Computed values

At the r2SCAN+rVV10 level, C8H8Cl2CoN4 in I4122 (remark: without LO-TO splitting) shows a maximum zone-center phonon frequency (no LO-TO splitting) of 3226 cm^-1.
At the r²SCAN level, Cu2CdSiS4 in I-42m, No. 121 (remark: without LO-TO splitting) shows a maximum zone-center phonon frequency (no LO-TO splitting) of 505 cm^-1.
According to r²SCAN, NaSbP2S6 in P21, No. 4 (remark: without LO-TO splitting) has a maximum zone-center phonon frequency (no LO-TO splitting) of 672 cm^-1.
At the r2SCAN+U level, MgNi(TeO3)2 in C2/c, No. 15 (remark: has imaginary modes; without LO-TO splitting) shows a maximum zone-center phonon frequency (no LO-TO splitting) of 749 cm^-1.
According to PBEsol+U, Tm5Re2O12 in C2/m, No. 12 (remark: without LO-TO splitting) has a maximum zone-center phonon frequency (no LO-TO splitting) of 849 cm^-1.
According to r²SCAN, Ba2AlNbS6 in R-3m, No. 166 (remark: has imaginary modes; without LO-TO splitting) has a maximum zone-center phonon frequency (no LO-TO splitting) of 438 cm^-1.
At the r²SCAN level, MnCr2Se4 in C2/m, No. 12 (remark: without LO-TO splitting) shows a maximum zone-center phonon frequency (no LO-TO splitting) of 279 cm^-1.
According to r2SCAN+U, CuMg6MnO8 in P4/mmm, No. 123 (remark: has imaginary modes; without LO-TO splitting) has a maximum zone-center phonon frequency (no LO-TO splitting) of 609 cm^-1.
According to r2SCAN+rVV10, La2AgGaSe5 in Cmc21, No. 36 (remark: without LO-TO splitting) has a maximum zone-center phonon frequency (no LO-TO splitting) of 275 cm^-1.
When Na2PdC2 (P-3m1) is measured, the highest zone-centre phonon is 1862 cm⁻¹ (powder, Raman). According to r²SCAN, Na2PdC2 in P-3m1, No. 164 (remark: without LO-TO splitting) has a maximum zone-center phonon frequency (no LO-TO splitting) of 1885 cm^-1.
According to r2SCAN+rVV10, GdPdBi in F-43m, No. 216 (remark: without LO-TO splitting) has a maximum zone-center phonon frequency (no LO-TO splitting) of 138 cm^-1.
At the r2SCAN+U level, MgMn2O4 in Imma, No. 74 (remark: without LO-TO splitting) shows a maximum zone-center phonon frequency (no LO-TO splitting) of 654 cm^-1.
At the r²SCAN level, AgPt2Se3 in P-3m1 (remark: without LO-TO splitting) shows a maximum zone-center phonon frequency (no LO-TO splitting) of 235 cm^-1.
At the r²SCAN level, cattierite (CoS2) (remark: without LO-TO splitting) shows a maximum zone-center phonon frequency (no LO-TO splitting) of 428 cm^-1.
At the r2SCAN+rVV10 level, BaCaAgBi in F-43m, No. 216 (remark: without LO-TO splitting) shows a maximum zone-center phonon frequency (no LO-TO splitting) of 129 cm^-1.
At the r²SCAN level, ordered In0.5Al0.5N in Pna21, No. 33 (remark: without LO-TO splitting) shows a maximum zone-center phonon frequency (no LO-TO splitting) of 736 cm^-1.
At the r²SCAN level, Ni3Ga7 in Im-3m, No. 229 (remark: without LO-TO splitting) shows a maximum zone-center phonon frequency (no LO-TO splitting) of 289 cm^-1.
According to r2SCAN+rVV10, PbBi4Te7 in P-3m1, No. 164 (remark: without LO-TO splitting) has a maximum zone-center phonon frequency (no LO-TO splitting) of 145 cm^-1.
At the r²SCAN level, Ba(N3)Cl in P21/m, No. 11 (remark: without LO-TO splitting) shows a maximum zone-center phonon frequency (no LO-TO splitting) of 2142 cm^-1.
According to r²SCAN, SNAS (Sr3Al3NbSi2O14) (remark: without LO-TO splitting) has a maximum zone-center phonon frequency (no LO-TO splitting) of 1001 cm^-1.
Experimentally, CsVOF4 (Pnma) has a highest zone-centre phonon of 1031 cm⁻¹ (Raman). According to r²SCAN, CsVOF4 in Pnma, No. 62 (remark: has imaginary modes; without LO-TO splitting) has a maximum zone-center phonon frequency (no LO-TO splitting) of 1064 cm^-1.
At the r²SCAN level, LiNbO3-type ZnTiO3 in R3c (remark: without LO-TO splitting) shows a maximum zone-center phonon frequency (no LO-TO splitting) of 783 cm^-1.
According to r²SCAN, Na3IrO4 in Cmmm, No. 65 (remark: without LO-TO splitting) has a maximum zone-center phonon frequency (no LO-TO splitting) of 674 cm^-1.
At the r2SCAN+rVV10 level, vacancy-ordered double perovskite Cs2HfI6 (remark: without LO-TO splitting) shows a maximum zone-center phonon frequency (no LO-TO splitting) of 154 cm^-1.
According to r²SCAN, YZnSbO in P4/nmm, No. 129 (remark: without LO-TO splitting) has a maximum zone-center phonon frequency (no LO-TO splitting) of 462 cm^-1.
Measurements on ZnGeP2 (I-42d) find a highest zone-centre phonon of 399 cm⁻¹ (optical phonon spectroscopy). According to r²SCAN, ZnGeP2 in P-4m2 (remark: without LO-TO splitting) has a maximum zone-center phonon frequency (no LO-TO splitting) of 379 cm^-1.
At the PBEsol+U level, CuSnF6 in P-1, No. 2 (remark: without LO-TO splitting) shows a maximum zone-center phonon frequency (no LO-TO splitting) of 601 cm^-1.
According to r²SCAN, ordered Mg0.75Hg0.25S in P-43m, No. 215 (remark: without LO-TO splitting) has a maximum zone-center phonon frequency (no LO-TO splitting) of 345 cm^-1.
At the r²SCAN level, NASICON-type CuTi2(PO4)3 (remark: has imaginary modes; without LO-TO splitting) shows a maximum zone-center phonon frequency (no LO-TO splitting) of 1192 cm^-1.
According to r2SCAN+U+rVV10, Fe2(C2O4)(HPO4)2·2H2O in P-1, No. 2 (remark: without LO-TO splitting) has a maximum zone-center phonon frequency (no LO-TO splitting) of 3448 cm^-1.
At the r2SCAN+rVV10 level, GeAsS in Pnna (remark: without LO-TO splitting) shows a maximum zone-center phonon frequency (no LO-TO splitting) of 416 cm^-1.
At the r2SCAN+U level, Mg3MnO4 in Pmmm (remark: without LO-TO splitting) shows a maximum zone-center phonon frequency (no LO-TO splitting) of 589 cm^-1.